DFT results

## ordered GaP0.75As0.25 [R-3m]
PBEsol results
mass per unit volume: 5.444 g/cc
average nearest-neighbor distance: 2.534 Å
cell parameter a: 3.619 Å
lattice parameter c: 36.03 Å
mean Ga-site bond distance (CN = 6): 2.575 Å

## ordered ZnS0.4Se0.4Te0.2 [I-4m2]
r2SCAN results
mass per unit volume: 4.998 g/cc
average nearest-neighbor distance: 2.425 Å
cell parameter a: 4.008 Å
lattice parameter c: 27.99 Å
mean Zn-site bond distance (CN = 4): 2.447 Å

## Ca2TiPbO6 [P4/mmm]
PBEsol results
mass per unit volume: 5.523 g/cc
average nearest-neighbor distance: 2.127 Å
cell parameter a: 5.662 Å
lattice parameter c: 4.044 Å
mean Ca-site bond distance (CN = 12): 2.842 Å

## YCo3AlSi [P6/mmm]
PBE results
mass per unit volume: 6.243 g/cc
average nearest-neighbor distance: 2.424 Å
cell parameter a: 5.241 Å
lattice parameter c: 7.175 Å

## PbO (lead(II) oxide) [P42/mmc]
PBEsol results
mass per unit volume: 9.392 g/cc
average nearest-neighbor distance: 2.387 Å
cell parameter a: 3.468 Å
lattice parameter c: 6.562 Å
mean Pb-site bond distance (CN = 4): 2.387 Å
observed: PbO (litharge, α, P4/nmm): density = 9280 kg/m³

## Ge2ScSbTe5 [Cm]
PBEsol results
mass per unit volume: 6.036 g/cc
average nearest-neighbor distance: 2.812 Å
cell parameter a: 13.21 Å
unit-cell parameter b: 5.932 Å
lattice parameter c: 9.315 Å
angle β between the conventional lattice vectors a and c: 134.3 °

## hcp titanium
r2SCAN results
mass per unit volume: 4.595 g/cc
average nearest-neighbor distance: 2.871 Å
cell parameter a: 2.936 Å
lattice parameter c: 4.635 Å
minimum pair distance r_min around Ti sites: 2.871 Å
observed: density = 4.51 g/cm³ (α, hexagonal close-packed, 298 K), a = 2.95, c = 4.686 Å

## Pt3Al7 [Im-3m], -1% biaxial strain in the (110) plane
LDA results
mass per unit volume: 7.929 g/cc
average nearest-neighbor distance: 2.521 Å
minimum first-shell coordination distance d_min of Pt: 2.508 Å
distance from platinum to the furthest atom in its first coordination sphere: 2.761 Å
perpendicular strain ε_⊥ along the (110) normal: 1.113 %

## PdIn [R-3m]
PBEsol results
mass per unit volume: 10.36 g/cc
average nearest-neighbor distance: 2.775 Å
cell parameter a: 3.111 Å
lattice parameter c: 12.70 Å
mean Pd-site bond distance (CN = 6): 2.775 Å

## ZrSi3C2Ge2 [Pmm2]
PBEsol results
mass per unit volume: 4.495 g/cc
average nearest-neighbor distance: 2.050 Å
cell parameter a: 3.114 Å
unit-cell parameter b: 3.474 Å
lattice parameter c: 11.78 Å
mean Zr-site bond distance (CN = 2): 2.174 Å

## ZrCrN2 [P4/mmm]
PBE results
mass per unit volume: 6.525 g/cc
average nearest-neighbor distance: 2.203 Å
cell parameter a: 3.145 Å
lattice parameter c: 4.406 Å
mean Cr-site bond distance (CN = 6): 2.217 Å

## Cu3CS [Pmmm]
PBE results
mass per unit volume: 6.021 g/cc
average nearest-neighbor distance: 2.080 Å
cell parameter a: 2.672 Å
unit-cell parameter b: 3.823 Å
lattice parameter c: 6.337 Å
mean S-site bond distance (CN = 6): 2.570 Å

## HfSnO4 [Pmma]
PBEsol results
mass per unit volume: 4.916 g/cc
average nearest-neighbor distance: 1.973 Å
cell parameter a: 4.000 Å
unit-cell parameter b: 6.456 Å
lattice parameter c: 9.449 Å
mean Sn-site bond distance (CN = 5): 2.013 Å

## GeSn2 [I-4m2]
PBE results
mass per unit volume: 5.321 g/cc
average nearest-neighbor distance: 2.737 Å
cell parameter a: 4.499 Å
lattice parameter c: 19.12 Å
mean Sn-site bond distance (CN = 4): 2.778 Å

## NiAlF5 [Immm]
PBEsol results
mass per unit volume: 3.802 g/cc
average nearest-neighbor distance: 1.807 Å
cell parameter a: 3.494 Å
unit-cell parameter b: 6.128 Å
lattice parameter c: 7.371 Å
mean Ni-site bond distance (CN = 2): 1.900 Å

## HfVW [Imma]
PBE results
mass per unit volume: 13.22 g/cc
average nearest-neighbor distance: 2.784 Å
cell parameter a: 5.274 Å
unit-cell parameter b: 5.299 Å
lattice parameter c: 7.430 Å
mean Hf-site bond distance (CN = 16): 3.128 Å

## Pd4C [Pm-3m]
PBE results
mass per unit volume: 10.36 g/cc
average nearest-neighbor distance: 2.233 Å
cell parameter a: 4.124 Å
average Pd-site bond length (first coordination sphere): 2.631 Å

## Rb3In [Fm-3m], at 6 GPa
PBEsol results
mass per unit volume: 4.544 g/cc
average nearest-neighbor distance: 3.532 Å
mean Rb-site bond distance (CN = 12): 3.714 Å

## phenacite-type germanium nitride
PBE results
mass per unit volume: 5.108 g/cc
average nearest-neighbor distance: 1.853 Å
cell parameter a: 8.127 Å
lattice parameter c: 3.113 Å
minimum pair distance r_min around Ge sites: 1.852 Å
observed: a = 8.032, c = 3.078 Å (β); Ge3N4 (rhombohedral, R-3): density = 5.25 g/cm³ (pycnometry)

## Cd5Be2S7 [R3m]
PBEsol results
mass per unit volume: 4.411 g/cc
average nearest-neighbor distance: 2.337 Å
cell parameter a: 3.906 Å
lattice parameter c: 68.77 Å
mean Be-site bond distance (CN = 4): 2.257 Å

## ordered Ir2Ge0.75Si0.25 [Pmm2]
PBEsol results
mass per unit volume: 17.49 g/cc
average nearest-neighbor distance: 2.479 Å
cell parameter a: 4.351 Å
unit-cell parameter b: 5.474 Å
lattice parameter c: 7.110 Å
average Ir-site bond length (first coordination sphere): 2.740 Å

## Sr2MnTeO6 [C2/m]
PBEsol results
mass per unit volume: 5.867 g/cc
average nearest-neighbor distance: 2.074 Å
cell parameter a: 9.781 Å
unit-cell parameter b: 5.641 Å
lattice parameter c: 5.712 Å
angle β between the conventional lattice vectors a and c: 125.4 °

## α-gallium nitride
PBE results
mass per unit volume: 5.909 g/cc
average nearest-neighbor distance: 1.968 Å
cell parameter a: 3.219 Å
lattice parameter c: 5.245 Å
mean Ga-site bond distance (CN = 4): 1.970 Å
observed: density = 6.1 g/cm³ (wurtzite, 300 K), a = 3.188, c = 5.183 Å (wurtzite)

## sederholmite (nickel selenide)
rev-vdW-DF2 results
mass per unit volume: 7.483 g/cc
average nearest-neighbor distance: 2.493 Å
cell parameter a: 3.684 Å
lattice parameter c: 5.197 Å
minimum pair distance r_min around Ni sites: 2.493 Å
observed: density = 7.2 g/cm³ (hexagonal, 298 K), a = 3.67, c = 5.34 Å (NiAs type (β), X-ray powder diffraction)